compound; symmetry; case; functional; remark; result; expt.
MoPt2-type Pt2W; -; -; HISS; -; "DOS near E_F (about ±0.2 eV) 0.396 states/eV per atom; mean Fermi speed 7.333 10⁵ m/s"; -
L10 CoPt; P4/mmm, tetragonal; under uniaxial strain of +2% in the [001] direction, other dimensions fixed; SevenNet-l3i5 (machine-learned potential); -; frequency of the lowest Γ-point optical mode (negative values denote imaginary frequencies) 125.1 cm^-1; -
O6SnTi2; Ima2, orthorhombic; -; DFT (r2SCAN); -; effective mass of electrons 1.37 m_e; -
RaMgPH; P3m1; -0.5% biaxial strain in the (0001) plane; DFT-PBEsol; -; calculated bandgap energy 1.84 eV; -
MoS8Te3; R-3m, rhombohedral; -; HISS; -; calculated bandgap energy 0.00 eV; -
Hg2STe; P-4m2, tetragonal; +3% isotropic strain within the (001) plane; SOGGA11-X; -; mean atomic volume 32.0 A^3/atom; -
WCu2Ag; P4/mmm; -; PET-MAD-S 1.6 (machine-learned potential); without LO-TO splitting; top zone-centre optical mode 225 cm^-1; -
CSi; Cmmm, orthorhombic; under 9 GPa pressure; r2SCAN+D3(BJ); -; mean atomic volume 13.3 A^3/atom; CSi (24-layer polytype, R3m) at ambient pressure: volume 10.37 Å³/atom (diffraction)
As3Ga2In2Sb; P3m1, trigonal; (0001) in-plane biaxial strain of +1%, no out-of-plane cell relaxation; PET-OMat-S (machine-learned potential); without LO-TO splitting; top zone-centre optical mode 230 cm^-1; -
Al4AsN2P; Pmm2, orthorhombic; -; DFT (r2SCAN); -; "calculated density 3.303 g/cm³; mean nearest-neighbour (NN) spacing 2.074 Å; a 3.494 Å; unit cell dimension b 7.038 Å; c lattice constant 4.944 Å; mean first-shell distance at the Al site 2.129 Å"; -
Y2N; R-3m; on the lattice of In2N; hybrid DFT (HSE06); -; frequency of the lowest Γ-point optical mode (negative values denote imaginary frequencies) 58.47 cm^-1; -
hcp Al; P6_3/mmc, hexagonal; +1.6% strain applied along the [0001] axis; vdW-DF2; -; "DOS near E_F (about ±0.2 eV) 0.431 states/eV per atom; mean Fermi speed 15.23 10⁵ m/s; uniaxial stress (tension positive) 1.095 GPa"; -
CuW4; I4/m, tetragonal; -; DFT (r2SCAN); -; room-temperature resistivity 33.3 μΩ-cm; -
BaRuAs; P4/nmm; +1% biaxial strain in the (001) plane; WC; doubtful: it relaxed to a cell whose proportions differ from the given one's by over 8%; calculated bandgap energy 0.00 eV; -
Os; P63/mmc; -; DFT (LDA); doubtful; DOS near E_F (about ±0.4 eV) 0.547 states/eV per atom; -
Zr2SnS2Se4; P3m1; -; HSE06+D3(BJ); -; calculated bandgap energy 0.79 eV; -